Within DFT-PBEsol, Zn$_3$In$_2$S$_6$ (space group P3m1) is found to have a calculated electronic band gap of 0.1 eV. Experimentally, it has a band gap of 2.8 eV (optical absorption). Within SCAN, ytterbium(II) chloride (space group Pbca) is found to have a calculated electronic band gap of 1.2 eV. Within an optimally tuned hybrid with spin-orbit coupling, orthorhombic molybdenum trioxide (on the r2SCAN+rVV10 structure) is found to have a calculated electronic band gap of 3.6 eV. When MoO3 (Pnma) is measured, the band gap is 2.9 eV (direct). Within mBJ, Ba$_6$SbB$_3$S$_{12}$ (space group P2$_1$/c) (on the r2SCAN+rVV10 structure) is found to have a calculated electronic band gap of 3.2 eV. In$_4$(P$_2$S$_6$)$_3$ (space group P2$_1$/c) (on the r2SCAN+rVV10 structure) was studied in DFT-HSE06, where its calculated electronic band gap equals 2.6 eV. Within G0W0 from r2SCAN, plus r2SCAN's shift by spin-orbit coupling, beta-gallium(III) selenide (on the r2SCAN structure) is found to have a calculated electronic band gap of 2.4 eV. In the lab, it shows a band gap of 2.04 eV (β, 77 K, indirect, electroabsorption). Within vdW-DF2, Fe$_3$Al$_2$Si$_4$ (space group Cmcm) is found to have a calculated electronic band gap of 0.0 eV. B1 strontium sulfide (on the r2SCAN+rVV10 structure) was studied in DD-r2SCANH with spin-orbit coupling, where its calculated electronic band gap equals 4.2 eV. In the lab, SrS (Fm-3m) shows a band gap of 4.32 eV (an indirect gap, at an unstated temperature).